According to DFT-PBEsol, the (1 0 0) facet of Ca2Ir2Ni (Immm, No. 71) (10.8 Å film) has a work function φ of 3.43 eV.

At the optPBE-vdW level, delta-Pd2Al3 (P-3m1) shows a heat of formation of -0.76 eV/atom.

At the HLE17 level, a sheet of SbSeO (C2, No. 5) (3 layers) shows an electron affinity χ of 4.65 eV.

At the hybrid DFT (HSE06) level, the (1 0 0) facet of TaNb2W2Mo (Cmmm, No. 65) (9.6 Å film) shows a near-Fermi-level density of states (DOS, window half-width ≈ 0.2 eV) of 0.924 states/eV per atom.

At the DFT (r2SCAN) level, a neutral Sb-on-As antisite (site 4 of 5) in Al8PAs5Sb2 (Pm) (48-atom cell) shows a calculated width of the largest electronic gap close to EF of 1.158 eV and a calculated E_LUMO − E_HOMO of 1.158 eV.

At the DFT (r2SCAN) level, the (0 0 1) facet of Sc2N (I41/amd, No. 141) (9.5 Å film) shows a calculated band-gap energy of 0.00 eV.

At the MACE-MPA-0 (machine-learned potential) level, Ti3Mn3Cr2 (R-3m) shows a heat of formation of -0.15 eV/atom.

According to DFT (LDA), In-site Ir (IrIn) in WZ indium phosphide (1 in 18) (remark: doubtful) has a total spin moment ms of the cell of 0.474 μ_B and a largest atomic spin magnetic moment of 0.169 μ_B.

At the hybrid DFT (HSE06) level, Cs2Na2Tl2BiSb (Pm, No. 6) shows a hole effective mass (harmonic mean over directions) of 0.398 m_e and an energy of mixing ΔE_mix (reference states: CsNaTlBi and CsNaTlSb, both in space group R3m) of 0.552 meV atom⁻¹.

At the HSEsol level, SrCa2LaIr (P2/m, No. 10) shows a near-Fermi-level density of states (DOS, window half-width ≈ 0.4 eV) of 0.609 states/eV per atom.

According to hybrid DFT (HSE06), the (11-20) surface of CsHgBiF6 (P312) (9.4 Å film) has an electron affinity χ of 2.93 eV.

At the DFT-PBEsol level, vanadium-site Co (Co_V) (12-fold site) in V3B2 (P4/mbm, No. 127) (1 in 18) shows a substitutional energy of 0.50 eV.

At the TASK level, Hf2TiS3Se3 (R3) shows an optical transition energy (median) of 3.931 eV.

According to rev-vdW-DF2, PdF5 (C2/c, No. 15) has a near-Fermi-level density of states (DOS, window half-width ≈ 0.4 eV) of 0.913 states/eV per atom.

At the r2SCAN+rVV10 level, Te-site Bi (BiTe) in ordered SnS1.5Te0.5 (P3m1, No. 156) (1 in 4) shows a near-Fermi-level density of states (DOS, window half-width ≈ 0.4 eV) of 0.235 states/eV per atom.

According to PET-OMat-S (machine-learned potential), PtNi3 (R-3m, No. 166) has a mean atomic volume of 12.3 Å^3/atom.

At the hybrid DFT (HSE06) level, RbMg4Sb3 (P4/mmm, No. 123) shows a calculated width of the largest electronic gap close to EF of 1.237 eV and a calculated E_LUMO − E_HOMO of 1.237 eV.

According to DFT-PBEsol, Mn substituting for Sc in AlB2-type ScB2 (P6/mmm) (1 in 8) has a substitutional energy of 1.55 eV.

According to r2SCAN+D3(BJ), Y-site Hf (HfY) in tetragonal double perovskite barium yttrium tantalate (1 in 4) has a calculated width of the largest electronic gap close to EF of 3.850 eV and a calculated E_LUMO − E_HOMO of 0.000 eV. When undoped Ba2YTaO6 (Fm-3m) is measured, the band gap is 4.6 eV (powder, diffuse reflectance).

According to DFT-PBEsol, Nb5Al (Cmmm, No. 65) has a near-Fermi-level density of states (DOS, window half-width ≈ 0.2 eV) of 0.880 states/eV per atom, a VRH shear modulus G of 51.85 GPa, an aggregate Young's modulus Y (VRH) of 141.3 GPa, a ν_VRH of 0.363, a polycrystalline longitudinal sound velocity of 5.520 km s⁻¹ and a transverse elastic wave velocity in the polycrystal of 2.561 km s⁻¹.

According to PBEsol+SOC, gamma-TiAl (P4/mmm) has a near-Fermi-level density of states (DOS, window half-width ≈ 0.4 eV) of 0.908 states/eV per atom.

According to HSEsol, the (1 0 0) facet of YCo2Ga2 (I4/mmm, No. 139) (4.0 Å film) (remark: doubtful: it includes the strain energy of another functional's geometry) has a surface energy per unit area of 1.32 J/m².

According to optPBE-vdW, rhombohedral BaBiO3 (R-3) has a near-Fermi-level density of states (DOS, window half-width ≈ 0.4 eV) of 0.070 states/eV per atom.

According to PBEsol+DMFT, the (0001) surface of CrAl3 (P63/mmc) (9.1 Å film) has a largest long-lived d-shell local moment in the paramagnetic state of 2.520 μ_B and a max. instantaneous d moment of 3.040 μ_B.